CsBa2PCl2 (P-6m2) / PBE0 / calculated band gap: 2.6 eV
rutile germanium(IV) oxide (No. 136), +1.6% biaxial strain in (001), no Poisson relaxation / HSE06@PBE / calculated band gap: 3.5 eV; vs experiment: unstrained GeO2 (rutile, P42/mnm): band gap 4.68 eV
O4RbScTi (No. 107) / hybrid DFT (HSE06) / calculated band gap: 3.7 eV
C3Si (No. 160), +1.5% biaxial strain in (0001), no Poisson relaxation / mBJ / calculated band gap: 2.5 eV
MgZn3S4 (Pmm2) / HSE06@PBE / calculated band gap: 3.4 eV; vs experiment: Zn0.75Mg0.25S (alloy, P63mc): band gap 3.95 eV (film, 300 K, optical transmission)
AlInSb2 (No. 115), [100] axis strained uniaxially by -1% / PBE0 / calculated band gap: 1.9 eV
AlGa2P3 (I-4m2) / GW (G₀W₀@PBE) / calculated band gap: 2.2 eV
GaIn3P4 (No. 215), in the In3GaAs4 lattice / MS2 / calculated band gap: 0.4 eV; vs experiment: In0.75Ga0.25P (P63mc): band gap 1.6 eV (nanostructure, 10 K, photoluminescence assigned to band-to-band emission)
Hg3AsSe4I, sheet, +0.5% biaxial strain in its plane / DFT-PBEsol / calculated band gap: 1.8 eV
PtS4Sn (No. 12), at 1 GPa / r2SCAN+rVV10 / calculated band gap: 0.6 eV
cubic barium zirconium oxide, initial space group: Pm-3m / DFT-PBE / calculated band gap: 3.2 eV; vs experiment: band gap 5.0 eV (perovskite, powder, optical spectroscopy)
AgCu5Sn2 (No. 6), +1% (001) biaxial strain / RPBE / calculated band gap: 0.0 eV
CoNi2O6Te (No. 146) / DFT-PBEsol / calculated band gap: 0.0 eV
Ge3N8Sn3 (No. 174), at 10 GPa / HSEsol / calculated band gap: 2.1 eV
rock-salt lithium chloride (No. 225), +2% (110) biaxial strain / PBE0 / calculated band gap: 8.4 eV; vs experiment: unstrained LiCl (NaCl structure, Fm-3m): band gap 9.5 eV (approximate value)
W4Se7S (Cm), -2% biaxial strain in the (001) plane / DFT-PBE / calculated band gap: 0.7 eV